crystal & symmetry & system & method & remark & result & experimental value \\
\hline
triclinic Bi3 Cl2 H1 O4 & P1 & - & HSE & - & theoretical least direct gap 4.09 eV & - \\
RbNaPtAs2 & Cmcm & - & r²SCAN & - & density 4.74 g/cm³; energy above competing phases 67 meV/atom; cohesive energy 3.20 eV/atom & - \\
triclinic Li1 Na1 O7 S2 & P1 & - & r²SCAN & - & density 2.27 g/cm³; energy above competing phases 29 meV/atom; cohesive energy 4.32 eV/atom & - \\
tetragonal Ba1 Ge2 Ru2 & I4/mmm & no spin & r²SCAN & - & formation energy -0.51 eV per atom & - \\
tetragonal F8 Na3 U1 & I4/mmm & - & r2SCAN+U & - & volume 13.1 Å³ per atom & - \\
tetragonal Ag1 Li1 Se1 & P4/nmm & - & r²SCAN & - & density 5.47 g/cm³; energy above competing phases 18 meV/atom; cohesive energy 3.09 eV/atom & - \\
orthorhombic lanthanum orthotantalate & Cmc21 & - & r²SCAN & - & density 7.76 g/cm³; energy above competing phases -49 meV/atom; cohesive energy 7.39 eV/atom & - \\
Mn4NCl5 & C2 & - & r2SCAN+U & - & formation energy -1.25 eV per atom & - \\
Rb2NiSb2 & Cmcm & - & r2SCAN with spin-orbit coupling & - & band gap with spin-orbit coupling in r2SCAN 0.41 eV & - \\
tetragonal As2 Ir4 K1 Mg1 Zn1 & P4/mmm & no spin & r²SCAN & - & volume 18.3 Å³ per atom & - \\
orthorhombic zirconium oxide & Pca21 & - & r²SCAN & - & volume 11.4 Å³ per atom & volume 11.28 Å³/atom (diffraction) \\
tetragonal Al13 Ce3 Fe2 & P-4m2 & - & r²SCAN & the magnetic order is undecided & magnetic moment 0.05 μB per atom & - \\